Compound, Space group, Case, Functional, Remark, Result, experiment
GeBi2Te4, -, "freestanding sheet, biaxially strained in-plane by +1%", DFT-PBE, doubtful, E_vac − E_VBM 5.2 eV, -
hexagonal La2O2S, No. 164, "neutral La vacancy (VLa), 30-site supercell", DFT-PBEsol, "doubtful: the moment doesn't fit the electron count, so bands are partly filled on this k-mesh", net spin magnetic moment per cell 2.579 Bohr magnetons; largest atomic spin magnetic moment 0.316 Bohr magnetons, -
NbMo3S7Se, P3m1, "neutral S vacancy (site 3 of 7), 36-atom cell", GFN1-xTB (tight binding), doubtful: it relaxed to a cell whose proportions differ from the given one's by over 8%, density of states N(E) averaged over approximately E_F ± 0.4 eV 0.318 states/eV per atom, -
trigonal PdNiSi, No. 157, "Ga at the Si position (GaSi) (next to 3 Ni and 6 Pd), 1/9 substitution", DFT-r2SCAN, -, density of states N(E) averaged over approximately E_F ± 0.4 eV 0.277 states/eV per atom, -
tetragonal Mo6IrCu, No. 123, "neutral Mo vacancy (VMo) (next to 4 Ir and 8 Mo), 32-site supercell", DFT-PBE, -, density of states N(E) averaged over approximately E_F ± 0.4 eV 0.864 states/eV per atom, -
IrPdSi2, Pmn21, "(100) surface, 8.7 Å film", DFT-PBE, -, work function φ 4.8 eV, -
In2Al3P4As, Imm2, -, DFT-PBEsol, -, harmonic average of the effective mass of holes over crystal directions 0.384 m₀; modulus of rigidity (Hill average) 38.60 GPa; Hill-averaged Young's modulus 98.95 GPa, -
rhombohedral C (10-11), No. 148, 10.2 Å layer with hydrogen surface passivation, HSE06@PBE, -, calculated lowest direct bandgap 5.028 eV, "bulk C (diamond, Fd-3m): smallest direct gap 7.3 eV (298 K)"
CuPt-ordered Ga0.5Al0.5As (11-20), -, 16.0 Å slab, DFT (LDA), -, electron affinity χ 4.5 eV, -
tetragonal SrPbZrTiO6, No. 82, -, DFT-HSE06, -, calculated bandgap energy 3.8 eV, -
rhombohedral Bi2Te3, No. 166, -, r²SCAN+D3(BJ), doubtful: it includes the strain energy of another functional's geometry, formation energy -0.3 eV/atom, "formation enthalpy -78.7 kJ/mol (hexagonal, 298 K)"
orthorhombic ordered Ta0.5Nb0.5N, No. 25, -, MACE-MPA-0 (machine-learned potential), -, modulus of rigidity (Hill average) 174.5 GPa; Hill-averaged Young's modulus 458.5 GPa, -
Ti3Co3Ge2Si, P3, "Ga substituting for Ge (next to 6 Co and 3 Ti), 1 in 6", DFT (LDA), doubtful: it includes the strain energy of another functional's geometry, substitutional energy 0.6 eV, -
FeCoMnNi, P4mm, -, DFT-PBEsol, -, net magnetic moment μ 2.2 μB per atom, "FeCoMnNi (fcc, Fm-3m): saturation moment per atom 0.19 μB (as-cast, not at 0 K)"
marcasite RuP2, -, "Rh at the Ru position (RhRu), 1/8 substitution", r²SCAN+rVV10, -, substitutional energy 0.3 eV, -
trigonal CaCuAlSb2 (11-20), No. 156, 8.8 Å slab, DFT-PBEsol, -, E_vac − E_VBM 3.9 eV, -
CO2, P3121, "Ga substituting for C, 1 in 9", DFT-PBEsol, -, length of lattice vector a 4.290 Å; cell length c 4.655 Å; average nearest-neighbor distance at the 4-coordinate dopant site 1.804 Å; change in cell volume per atom 10.43 %, -
monoclinic ordered Hf0.5Zr0.5Cl4, No. 3, -, HSEsol, doubtful: it includes the strain energy of another functional's geometry, enthalpy of mixing ΔH_mix from the P2/c end members HfCl4 and ZrCl4 -0.147 meV per atom, -
monoclinic OsRuAs4 (110), No. 10, 5.3 Å slab, DFT-PBEsol, doubtful: it includes the strain energy of another functional's geometry, surface energy σ 1.0 J m-2, -
cubic Sr, No. 225, "substitutional Ca impurity (CaSr), 1/27 substitution", r²SCAN+rVV10, -, calculated ε(lowest unoccupied) − ε(highest occupied) 0.000 eV, -
monoclinic AsPTe3, No. 12, "freestanding sheet, 3L", HSE06@PBE, -, calculated bandgap energy 0.7 eV, -
monoclinic KO3Cl, P21/m, "(010) surface, 5.6 Å film", MACE-MPA-0 (machine-learned potential), -, surface energy σ 0.3 J m-2, -
PtNiSn2, Pnnm, -, DFT-PBE, -, density of states N(E) averaged over approximately E_F ± 0.2 eV 0.414 states/eV per atom, -
loellingite FeAs2 (100), -, 13.1 Å slab, rev-vdW-DF2, doubtful, surface energy σ 2.3 J m-2, -
TaNb3N4, P-6m2, -, DFT-PBEsol, -, length of lattice vector a 2.932 Å; cell length c 11.44 Å, -
hexagonal ordered Ta0.2Nb0.8N, No. 187, "S at the N position (SN) (site 1 of 3), 1/20 substitution", PET-OMat-S (machine-learned potential), -, substitutional energy 2.5 eV, -
orthorhombic GaAl2AsSb2, No. 44, -, PBE+D3(BJ), doubtful, electron effective mass m* 0.16 m₀, -
CsCl-type ScAg (110), -, 9.6 Å slab, r²SCAN+rVV10, doubtful: it includes the strain energy of another functional's geometry, surface energy σ 1.4 J m-2, -
trigonal PtBi2, No. 157, -, DFT-PBEsol, -, calculated bandgap energy 0.0 eV, "band gap 0 eV (trigonal layered, metallic, no gap)"
monoclinic ordered In0.5Al0.5As0.5P0.5, No. 8, -, HSE06@PBE, -, calculated bandgap energy 1.8 eV, -
monoclinic KLiMnO2, No. 12, "neutral Li vacancy (VLi), pure-element reservoirs, 30-atom supercell", DFT (LDA), -, E_f 1.3 eV, -
orthorhombic CoCuGeSi (010), No. 26, 17.2 Å slab, DFT-PBEsol, -, density of states N(E) averaged over approximately E_F ± 0.2 eV 0.475 states/eV per atom, -